Computed values

According to DD-r2SCANH, HSiBO3 (R3) has a calculated band gap of 11.98 eV.
At the hybrid DFT (HSE06) level, kesterite-type Cu2ZnSiSe4 shows a calculated band gap of 1.98 eV. Experimentally, Cu2ZnSiSe4 (Pmn21) has a band gap of 2.35 eV (roughly, a direct gap, at room temperature, by electrolyte electroreflectance, on a single crystal).
At the hybrid DFT (HSE06) level, CsCuBr2 (C2/c) shows a calculated band gap of 3.68 eV.
According to DFT (r2SCAN), Ag3IrO4 (P-1) has a calculated band gap of 0.00 eV.
According to DD-RSH-CAM with spin-orbit coupling, chalcopyrite LiAlTe2 has a calculated band gap of 3.37 eV.
At the DFT (PBE) level, TlNi2Se3 (R-3m) shows a calculated band gap of 0.32 eV.
At the r2SCAN+U level, MgFe3O5 (Cmcm) shows a calculated band gap of 1.31 eV.
At the DFT (PBE) level, NaOCN (Ima2) shows a calculated band gap of 4.64 eV.
At the hybrid DFT (HSE06) level, MnCrO4 (P21/c) shows a calculated band gap of 1.58 eV.
According to HSE06+D3, AgBiSeBr2 (Cmc21) has a calculated band gap of 1.41 eV.
According to PBE0, Rb2LiFeO4 (Cmc21) has a calculated band gap of 3.07 eV.
According to hybrid DFT (HSE06), CeMgF6 (P42/m) has a calculated band gap of 4.42 eV.